First-principles data

r2SCAN+SOC predicts that fergusonite lanthanum orthoniobate (-2.4% (001) biaxial strain) has a calculated Eg (direct) of 4.304 eV. Measurements on LaNbO4 (C2/c) find an optical gap of 4.35 eV (from a fit that allows for excitons, at an unstated temperature, by diffuse reflectance, on a powder).
LDA predicts that Sb3AsN4O4 in P1, triclinic has an atomic volume of 17.8 Å^3/atom.
GGA-PBEsol predicts that CrRh2Sn in I4/mmm, tetragonal (-2% [110] uniaxial strain) has a density of electronic states g(E) within roughly 0.4 eV on either side of the Fermi level of 0.544 states/eV per atom, a maximum zone-centre phonon frequency ω_max of the modelled cell of 264.8 cm^-1, a highest spin magnetic moment among all atomic sites of 2.634 μB, an E_strain of 4.812 meV atom⁻¹ and a uniaxial normal stress (compression negative) of -5.565 GPa.
r²SCAN gives SnHfSiGeO7 in P1 (-3.6% uniaxial strain along [001], other dimensions held) an average nearest-neighbor distance of 1.756 Å, a d_min(O–first shell) of 1.624 Å and a maximum first-shell O–neighbour separation r_max of 1.766 Å.
PBEsol+U gives BaSbBiO6 in P312 (remark: doubtful) a hole effective mass (harmonic mean over directions) of 4.358 m₀.
GGA-PBEsol predicts that zinc-blende SiGe in F-43m, cubic (+1.5% [110] uniaxial strain) (remark: without LO-TO splitting) has a highest Γ-point phonon frequency of 405 cm^-1. Experiment gives Si0.5Ge0.5 (diamond-type random alloy, Fd-3m) a highest zone-centre phonon of 490 cm⁻¹ (film, 300 K, Raman scattering).
r²SCAN gives Cu2HgSnSe2Te2 in Fmm2 a lattice parameter along the a axis of 8.580 Å, a cell length b of 8.600 Å, a c of 11.90 Å, a volumetric mass density of 6.500 g/cm^3 and an average nearest-neighbor distance of 2.533 Å.
MS-B86bl gives Hf6CNO in P312, trigonal a density of electronic states g(E) within roughly 0.2 eV on either side of the Fermi level of 0.645 states/eV per atom.
GGA-PBEsol predicts that In3As2P in I-4m2, tetragonal has an atomic volume of 27.3 Å^3/atom.
r²SCAN gives W2RuPt in P4/mmm, tetragonal (remark: without LO-TO splitting) a highest Γ-point phonon frequency of 215 cm^-1.
GGA-PBEsol gives HfZr2Ru3 in P4/mmm a basal-plane ρλ of 16.73 10⁻¹⁶ Ω m², a (ρλ)_c of 19.10 10⁻¹⁶ Ω m², a Hill-averaged Poisson ratio of 0.306, a longitudinal wave velocity of the polycrystalline aggregate of 5.436 km/s, a transverse wave speed cT in a polycrystalline solid of 2.876 km/s and a Debye temperature from elastic constants of 374.0 K.
GGA-PBEsol predicts that SnGe8Pb3 in Pmm2, orthorhombic (external pressure of 1 GPa) (remark: without LO-TO splitting) has a highest Γ-point phonon frequency of 253 cm^-1.